DFT results

ordered In₀.₅Al₀.₅N (space group R3m), at 1.5 GPa
functional: WC
calculated E_g: 0.91 eV
observed: In0.5Al0.5N (alloy, wurtzite, P63mc): optical gap 2.56 eV (film, sputtered on sapphire, degenerate n-type 10^20-10^21 cm-3, Burstein-Moss shifted)

SnHf₂N₄ (space group Imma)
functional: PBE0@PBE
calculated E_g: 3.22 eV

As₄S₄TeSe (space group Imm2), +3% uniaxial strain along [100]
functional: LDA
calculated E_g: 1.35 eV

Li₂TaNbO₆ (space group I4mm), +1.5% biaxial strain in the (001) plane, other dimensions held
functional: PBEsol
calculated E_g: 1.87 eV

BaNCTeCl (space group P2₁/m)
functional: HSE06@PBE
calculated E_g: 3.53 eV

GeSi₂N₄ (space group Cc), -2% biaxial strain in the (001) plane
functional: HSE06@PBE
calculated E_g: 4.97 eV

molybdic oxide (MoO₃), 2D sheet, -1% biaxial strain in its plane
functional: r2SCAN
calculated E_g: 2.03 eV

La₂ScTiO₆ (space group P4/mmm)
functional: r2SCAN
calculated E_g: 0.00 eV

Ag₂In₂IClBr₂ (space group P4mm)
functional: LDA
calculated E_g: 0.62 eV

AgBiSeTe (space group R3m), -2.4% biaxial strain in the (11-20) plane
functional: PBEsol
calculated E_g: 0.41 eV

CuAu-ordered GaP₀.₅As₀.₅ (space group P4̄m2)
functional: GW (G₀W₀@LDA)
remark: doubtful: the step to a band edge, which was taken from another method's bands, may not hold here
calculated E_g: 1.60 eV
observed: GaP0.5As0.5 (alloy, F-43m): band gap 2.0 eV (300 K)

ScNbO4 (space group P21), on the lattice of YNbO4
functional: HSE06
calculated E_g: 4.16 eV
observed: unstrained ScNbO4 (monoclinic wolframite-type, P2/c): band gap 4.8 eV (powder, UV-vis diffuse reflectance)

ZrGeO4 (space group P-4m2), on the lattice of ZrNbO4
functional: PBEsol
calculated E_g: 0.25 eV

HfZrGeSiO8 (space group I-4), +1.5% uniaxial strain along [100]
functional: HSE06@PBE
calculated E_g: 6.01 eV

ordered Ge₁.₅Si₁.₅N₄ (space group Pm)
functional: PBE0@PBE
calculated E_g: 5.62 eV

elemental selenium (Se) (space group P3₁21), +1% biaxial strain in the (0001) plane
functional: LDA
calculated E_g: 0.30 eV
observed: unstrained Se (hexagonal (grey, metallic), P3121): band gap 1.79 eV (300 K)